Computed values

| formula | space group | case | observed | theory | cell volume per atom [Å³ per atom] |
|---|---|---|---|---|---|
| MgIn2SnAs4 | I-42m, #121 | under 0.5 GPa pressure | - | PBE0+SOC | 28 |
| MgZn3Se2Te2 | P3m1 | -2.4% biaxial strain in the (0001) plane | - | HSE06 | 26 |
| YIn4N5 | I-4m2, #119 | - | - | r²SCAN | 16 |
| Y2Si3 | Imm2 | - | - | r²SCAN | 21 |
| TiMo2S4Se2 | P-3m1, #164 | - | - | rVV10 | 20 |
| MgCdS2 | R3m, #160 | under 6 GPa pressure | - | r²SCAN | 22 |
| Ge2As2Te5 | P-3m1, #164 | (10-10) plane strained biaxially by -2.4% | - | LDA | 25 |
| Ra2ZrTiO6 | Fm-3m, #225 | - | - | PBEsol | 14 |
| Al5C3N | P63mc | +0.5% uniaxial strain along [11-20] | unstrained Al5C3N (P63mc): volume = 11.22 Å³/atom (diffraction) | PET-OMAD-S (machine-learned potential) | 11 |
| AuCu5Sn2 | I4/mmm, #139 | - | - | optPBE-vdW | 16 |
| MgSnO2 | I4mm, #107 | (100) plane strained biaxially by +0.5% | - | HSE06+D3 | 17 |
| LaY2Cu | P4/mmm, #123 | - | - | SCAN | 28 |